First-principles data

Within SevenNet-l3i5 (machine-learned potential), As2Ge2O (#36) (remark: without LO-TO splitting) is found to have a highest Γ-point phonon frequency of 556 cm-1.
C4MoNb2Ta (#25) was studied in PET-OMat-S (machine-learned potential), where its Hill-averaged shear modulus GH equals 169.6 GPa, its modulus of elasticity (Hill average) equals 426.9 GPa, its Poisson's ratio νH in the Hill approximation equals 0.259, its polycrystalline longitudinal sound velocity equals 7.406 km s⁻¹, its polycrystalline shear wave velocity equals 4.225 km s⁻¹ and its Debye temperature (elastic) equals 625.5 K.
Ca4NPSe (#63) was studied in DFT (r2SCAN), where its electron effective mass equals 0.39 m₀.
Within DFT (r2SCAN), CaCd4Se4Te (#8) is found to have a density ρ of 6.256 g/cc, a mean nearest-neighbour distance of 2.800 Å, a cell length a of 12.98 Å, a unit-cell parameter b of 5.851 Å, a length of lattice vector c of 9.176 Å and a lattice angle β of the conventional cell of 134.7 degrees.
Within PET-OMAD-S (machine-learned potential), Cl2I4Rb2Zr (#12) (biaxial ε∥ = +0.5%, (001) plane) (remark: without LO-TO splitting) is found to have a highest Γ-point phonon frequency of 308 cm-1.
Within DFT (r2SCAN), chalcopyrite CuGaTe2 (#122) (+0.75% axial strain in the [001] direction) is found to have a computed direct gap Eg,dir of 0.722 eV. Experiment gives unstrained CuGaTe2 (chalcopyrite, I-42d) a band gap of 1.23 eV.
Within PBEsol+SOC, MnGe2I6 (C2/m) is found to have a largest on-site spin moment of 4.336 μB and a largest single-atom μ_orb (magnitude) of 0.031 μB.
CdNi4Sc (#216) was studied in WC (remark: doubtful: it includes the strain energy of another functional's geometry), where its formation energy per atom equals -0.4 eV atom⁻¹.
CoGaPtTi (#119) (P = 2 GPa) was studied in hybrid DFT (HSE06) (remark: without LO-TO splitting), where its highest Γ-point phonon frequency equals 294 cm-1.
F6GaIn (#148) was studied in RS-DDH+SOC, where its computed direct gap Eg,dir equals 9.854 eV.
Within GW (G0W0@PBEsol), Al2GaN6Y3 (#156) is found to have a computed band gap of 2.8 eV.
AsMg2PSr (#156) was studied in hybrid DFT (HSE06), where its frequency of the lowest Γ-point optical mode (negative values denote imaginary frequencies) equals 115.1 cm-1.
C2CrN4Nb4V (#8) was studied in optB86b-vdW, where its V/N equals 10 Å^3/atom.
Within r2SCAN+SOC, ZrNiCuAl (P-6m2) is found to have a V/N of 15 Å^3/atom.
Within DFT (PBEsol), Ga2IrRu (#123) is found to have a cell length a of 4.236 Å, a length of lattice vector c of 3.011 Å, a density ρ of 13.30 g/cc and a mean nearest-neighbour distance of 2.598 Å.
OSn (#198) was studied in WC, where its V/N equals 17 Å^3/atom. As measured, OSn (P4/nmm) has a volume of 17.48 Å³/atom (diffraction).
Within vdW-DF3-opt2, Hf3Sc2Zn (#123) is found to have a V/N of 21 Å^3/atom.
Within DFT (r2SCAN), Mo8Ta (#139) (shear strain of +2.25% between the [001] and [100] directions) is found to have a DOS within ~0.2 eV of EF of 0.482 states/eV per atom, an energy difference ΔE with respect to the unstrained lattice of 2.368 meV per atom and a shear stress τ of 2.239 GPa.
Within SevenNet-l3i5 (machine-learned potential), MgSm2Y (P4mm) is found to have an elastic stiffness coefficient c44 of 20.79 GPa, a Poisson's ratio νH in the Hill approximation of 0.355, a polycrystalline longitudinal sound velocity of 3.320 km s⁻¹, a polycrystalline shear wave velocity of 1.576 km s⁻¹ and a Debye temperature (elastic) of 168.3 K.
Within hybrid DFT (HSE06), Au3SiSr2 (#25) is found to have a DOS within ~0.2 eV of EF of 0.331 states/eV per atom.
Ga5N4Sb (Imm2) (on the lattice of Ga5N4As) was studied in r2SCAN+SOC, where its DOS within ~0.2 eV of EF equals 0.100 states/eV per atom.
Within MACE-MPA-0 (machine-learned potential), cubic BaSi2 (+2% biaxial (111) strain at constant perpendicular cell length) (remark: without LO-TO splitting) is found to have a highest Γ-point phonon frequency of 278 cm-1. Measurements on BaSi2 (orthorhombic, Pnma) find a highest zone-centre phonon of 486 cm⁻¹ (film, Raman microscopy).
TaCu3 (Fm-3m) was studied in DFT (PBEsol), where its frequency of the lowest Γ-point optical mode (negative values denote imaginary frequencies) equals 158.6 cm-1.
CNNb2Ti6 (#225) was studied in vdW-DF3-opt2, where its formation energy per atom equals -0.6 eV atom⁻¹.
Within DFT (PBEsol), Rh2Ta (#2) is found to have a DOS within ~0.4 eV of EF of 0.623 states/eV per atom.
F6In2MoNa (#225) was studied in DFT (PBEsol), where its largest on-site spin moment equals 1.876 μB.
Within MACE-MPA-0 (machine-learned potential), CuPtNiAl3 (P4mm) is found to have a formation energy per atom of -0.6 eV atom⁻¹.
PdSi2Ti2 (#127) was studied in DFT (r2SCAN), where its density ρ equals 5.830 g/cc, its mean nearest-neighbour distance equals 2.450 Å, its cell length a equals 6.239 Å, its length of lattice vector c equals 3.780 Å and its avg. NN distance at the Pd site (4 neighbors) equals 2.441 Å.
Within rev-vdW-DF2, SiTi (#123) (remark: without LO-TO splitting) is found to have a highest Γ-point phonon frequency of 356 cm-1.
Ge2H3KO5 (#1) was studied in DFT (r2SCAN), where its frequency of the lowest Γ-point optical mode (negative values denote imaginary frequencies) equals 52.58 cm-1, its ε∞ (isotropic average) equals 2.677 and its n∞ (orientational average) equals 1.636.
AuNb3 (#123) was studied in DFT (r2SCAN), where its V/N equals 18 Å^3/atom. When AuNb3 (Pm-3n) is measured, the volume is 17.56 Å³/atom (diffraction).
Within DFT (PBEsol), Hf2MgSn (#123) is found to have a formation energy per atom of -0.2 eV atom⁻¹.